Computed values

CdTbCsSe3 (Cmcm), structure from r2SCAN with the rVV10 vdW correction by HLE17 (remark: 4f levels left out) -> theoretical band gap Eg 2.8 eV; vs lab value: band gap = 2.67 eV (single crystal, (010) face)
α-Ta2C (P-3m1) by BLYP -> volume per atom 14 Å³ per atom; vs lab value: volume = 13.77 Å³/atom (293 K, diffraction)
Ti2GeC MAX phase (P63/mmc) by RPBE -> volume per atom 14 Å³ per atom
zvyagintsevite (PbPd3) by r²SCAN -> length of lattice vector a 4.084 angstrom; vs lab value: a = 4.036 Å (single crystal, powder X-ray diffraction)
mixed-valence perovskite AuCsCl3 by revPBE+D3 -> volume per atom 31 Å³ per atom; vs lab value: volume = 30.49 Å³/atom (diffraction)
Ba4Au3Ge20 (Pm-3n) by r²SCAN0 -> volume per atom 23 Å³ per atom; vs lab value: volume = 23.32 Å³/atom (diffraction)
lacunar spinel V4GaSe8 (F-43m) by PBEsol -> E_form -0.7 eV per atom
ZnSm2BaO5 (Pnma) by PBE+D3 -> εs 24; vs lab value: static permittivity = 19.5 (ceramic, microwave frequency)
RbCoF3 (Pm-3m) by revPBE -> volume per atom 15 Å³ per atom
monoclinic CuF2 by PBEsol (remark: in its own antiferromagnetic order) -> magnetic moment 0.0 Bohr magnetons per atom
alpha-W2ZrO8, geometry: r2SCAN by r²SCAN0 -> theoretical minimum direct band gap 6.36 eV; vs lab value: optical gap = 4.0 eV (at an unstated temperature)
GaN by vdW-DF2 -> K0 145 GPa; vs lab value: bulk modulus = 200 GPa (recommended rounded value)
post-perovskite IrCaO3 by revPBE+D3 -> C33 341 GPa, C44 63.6 GPa, C66 78.3 GPa
YGG (Ga5Y3O12) by PBE+D3 -> volume per atom 12 Å³ per atom; vs lab value: volume = 11.55 Å³/atom (diffraction)
BiO4I (Pca2_1), structure from r2SCAN with the rVV10 vdW correction by DD-RSH-CAM with spin-orbit coupling -> theoretical band gap Eg 4.0 eV; vs lab value: optical gap = 3.13 eV (orthorhombic, powder, 298 K, indirect, UV-vis diffuse reflectance)
calcite-type FeBO3 (R-3c) by AM05 -> volume per atom 9 Å³ per atom; vs lab value: volume = 8.95 Å³/atom (diffraction)
scheelite YLiF4 by revPBE -> K0 70 GPa; vs lab value: bulk modulus = 81 GPa
NaCl-type LaS by r²SCAN+D4 -> K0 87 GPa; vs lab value: bulk modulus = 89 GPa (powder, synchrotron X-ray diffraction in a diamond anvil cell)
perovskite CoKF3 (Pm-3m) by BEEF-vdW (remark: the highest polar mode's) -> Γ-point TO mode frequency 355 cm^-1
rutile ZnF2 (P42/mnm) by r²SCANh -> K0 120 GPa; vs lab value: bulk modulus = 105.2 GPa (adiabatic)
orthorhombic PbCsBr3 by HSE06 -> length of lattice vector a 8.486 angstrom, b-axis lattice constant 11.834 angstrom, cell parameter along the c axis 8.189 angstrom; vs lab value: a = 5.874 Å (perovskite, on the paper's own axes)
chalcopyrite InAgTe2 by vdW-DF3-opt2 -> E_form -0.2 eV per atom; vs lab value: formation enthalpy = -115.1 kJ/mol (powder, 298 K, solid-state EMF at 420-489 K)
beta-GaS (P63/mmc) by r²SCAN -> volume per atom 23 Å³ per atom; vs lab value: volume = 21.57 Å³/atom (diffraction)
C15 HfCo2 (Fd-3m) by vdW-DF3-opt2 -> spin magnetic moment of Hf 0.05 Bohr magnetons, spin magnetic moment of Co 0.33 Bohr magnetons
NbAgO3 (Pbcm) by revTPSS -> volume per atom 12 Å³ per atom; vs lab value: volume = 12.15 Å³/atom (292 K, diffraction)
spinel Fe2MnO4 (Fd-3m) by rVV10 -> magnetic moment 0.7 Bohr magnetons per atom; vs lab value: saturation moment per atom = 0.714 μB (extrapolated to 0 K)
cubic Na2S by r²SCAN+D3 -> length of lattice vector a 6.452 angstrom; vs lab value: a = 6.526 Å (antifluorite)
Fe2B2O5 (P-1) by r²SCAN+D3 (remark: D3 may have made this false; in its own antiferromagnetic order) -> magnetic moment 0.0 Bohr magnetons per atom
AuEuSb (P6_3/mmc) by r²SCAN0 -> volume per atom 27 Å³ per atom; vs lab value: volume = 26.70 Å³/atom (diffraction)
Rh by HSE06+D3 -> K0 329 GPa; vs lab value: bulk modulus = 251 GPa (powder, 295 K, X-ray diffraction in a diamond anvil cell)
Eu2O2(SO4) (C2/c) by HSEsol -> magnetic moment 1.3 Bohr magnetons per atom
GaMnFe2 (Fm-3m) by MACE-MPA-0 (a learned potential that was trained on PBE), at its own relaxed structure and not DFT's (remark: in space group I4/mmm) -> E_form -0.1 eV per atom